{"formula": "MgScN", "sg": "P4/nmm", "xc": "r²SCAN+rVV10", "average volume per atom [Å³/atom]": 15}
{"formula": "O7W2Y2", "sg": "#5", "xc": "r²SCAN+U", "average volume per atom [Å³/atom]": 12}
{"formula": "NbO4Si", "sg": "#141", "xc": "r²SCAN", "average volume per atom [Å³/atom]": 11}
{"formula": "FeP5Si3", "sg": "#1", "xc": "r²SCAN+rVV10", "average volume per atom [Å³/atom]": 16}
{"formula": "ordered Ta0.5Nb0.5SiN3", "sg": "#26", "xc": "r²SCAN", "average volume per atom [Å³/atom]": 12}
{"formula": "LaPtPO", "sg": "P21/m", "xc": "r²SCAN+rVV10", "average volume per atom [Å³/atom]": 18}
{"formula": "Cu3Ge2Y", "sg": "#164", "xc": "r²SCAN", "average volume per atom [Å³/atom]": 16}
{"formula": "Bi2CuInO6", "sg": "#14", "xc": "r²SCAN+rVV10", "average volume per atom [Å³/atom]": 13}
{"formula": "IrO5W", "sg": "#9", "xc": "r²SCAN+rVV10", "average volume per atom [Å³/atom]": 11}
{"formula": "InMo2Ti", "sg": "#216", "xc": "r²SCAN", "average volume per atom [Å³/atom]": 17}
{"formula": "BaMoO6Sn", "sg": "#2", "xc": "r²SCAN", "average volume per atom [Å³/atom]": 15}
{"formula": "O5SnW", "sg": "#14", "xc": "r²SCAN+rVV10", "average volume per atom [Å³/atom]": 12}
{"formula": "gamma-Ca2O4Si", "sg": "#62", "xc": "r²SCAN", "average volume per atom [Å³/atom]": 14, "measured": "volume = 14.02 Å³/atom (diffraction)"}
{"formula": "Pt3RhO5", "sg": "P42/m", "xc": "r²SCAN+rVV10", "average volume per atom [Å³/atom]": 12}
{"formula": "S5SnVY", "sg": "#11", "xc": "r²SCAN+rVV10", "average volume per atom [Å³/atom]": 21}
{"formula": "ScAg3Sb2", "sg": "P4mm", "xc": "r²SCAN+rVV10", "average volume per atom [Å³/atom]": 22}
{"formula": "GeW6", "sg": "#123", "xc": "r²SCAN", "average volume per atom [Å³/atom]": 16}
{"formula": "Mg2MnVO4", "sg": "P2/m", "xc": "r²SCAN", "average volume per atom [Å³/atom]": 10}
{"formula": "Ga2O6SrTi", "sg": "#160", "case": "treated as non-magnetic", "xc": "r²SCAN", "average volume per atom [Å³/atom]": 11}
{"formula": "AlMo4N8", "sg": "#2", "case": "treated as non-magnetic", "xc": "r²SCAN", "average volume per atom [Å³/atom]": 13}
{"formula": "Cu2RuO4", "sg": "P41", "xc": "r²SCAN", "average volume per atom [Å³/atom]": 11}
{"formula": "FeInMg3N4", "sg": "#14", "xc": "r²SCAN", "average volume per atom [Å³/atom]": 12}
{"formula": "Pb2MgIrO6", "sg": "C2/m", "xc": "r²SCAN", "average volume per atom [Å³/atom]": 12}
{"formula": "Zn3In2N4", "sg": "R-3m", "xc": "r²SCAN", "average volume per atom [Å³/atom]": 14}